First-principles data

Mg48Si34O85(OH)62 [Pm] was studied in HSE06+D3, where its isotropic shear modulus equals 41.9 GPa, its isotropic Young's modulus equals 105 GPa, its isotropic Poisson's ratio equals 0.255, its elastic constant C11 equals 105 GPa, its elastic constant C12 equals 17.5 GPa and its elastic constant C13 equals 20.4 GPa.

monoclinic Re4Si7 [Cm] was studied in DFT-PBEsol, where its lattice constant a equals 23.077 Å, its lattice constant b equals 3.130 Å, its lattice constant c equals 8.286 Å and its cell angle β equals 92.69 degrees.

When SnSe (Pnma) is measured, the bulk modulus is 31.1 GPa (alpha-SnSe, GeS type, orthorhombic Pnma, synchrotron powder XRD in DAC). Within vdW-DF2, orthorhombic SnSe [Pnma] is found to have a bulk modulus of 18 GPa.

In the lab, CsBr (Pm-3m) shows a refractive index of 1.662 (single crystal). CsCl-type CsBr was studied in HSE06+D3 (remark: of the electrons alone, at long wavelengths), where its refractive index equals 1.72 and its birefringence equals 0.000.

When Na2WO4 (Fd-3m) is measured, the formation enthalpy is -1541.8 kJ/mol (cubic, 298 K). cubic Na2WO4 was studied in revPBE, where its formation energy equals -2.08 eV/atom.

trigonal MgBr2 [P-3m1] was studied in MACE-MPA-0 (a learned potential that was trained on PBE), at its own relaxed structure and not DFT's, where its volume equals 29.5 Å³/atom.

As measured, TiN (Fm-3m) has a bulk modulus of 282 GPa (powder, radial X-ray diffraction in a diamond-anvil cell at 54.7 degrees). rock-salt TiN [Fm-3m] was studied in RPBE, where its bulk modulus equals 263 GPa.

Measurements on RbCaF3 (Pm-3m) find a shear modulus of 27.28 GPa (cubic perovskite, 298 K, Hill average of measured single-crystal elastic constants, ultrasonic pulse) and a Poisson's ratio of 0.27 (perovskite, 298 K, Hill average of measured single-crystal constants, ultrasonic pulse). cubic RbCaF3 was studied in DFT-PBE, where its isotropic shear modulus equals 26.2 GPa, its isotropic Young's modulus equals 66.4 GPa, its isotropic Poisson's ratio equals 0.266, its elastic constant C11 equals 99.6 GPa, its elastic constant C12 equals 21.1 GPa and its elastic constant C13 equals 21.1 GPa.

As measured, Nb3Ge (Pm-3n) has a longitudinal speed of sound of 5.78 km/s (300 K), a transverse speed of sound of 2.9 km/s (300 K) and a Debye temperature of 302 K (calorimetric, low-temperature specific heat). A15 Nb3Ge was studied in RPBE, where its longitudinal speed of sound equals 5.35 km/s, its transverse speed of sound equals 2.54 km/s and its Debye temperature equals 328 K.

In the lab, CuO (C2/c) shows a formation enthalpy of -157 kJ/mol (298 K). Within rev-vdW-DF2, monoclinic CuO [C2/c] is found to have a formation energy of -0.69 eV/atom.

In experiments on KMnF3 (Pm-3m), the C44 is 25.6 GPa (cubic, single crystal, Brillouin scattering). Within BLYP, cubic perovskite KMnF3 [Pm-3m] is found to have an elastic constant C33 of 94.0 GPa, an elastic constant C44 of 22.9 GPa and an elastic constant C66 of 22.9 GPa.

Measurements on BaFeF4 (Cmc21) find an ordered moment of 4.1 μB (for Fe, 4.2 K). orthorhombic BaFeF4 [Cmc2_1] was studied in HSE06+D3, where its spin moment of Fe equals 3.42 μB.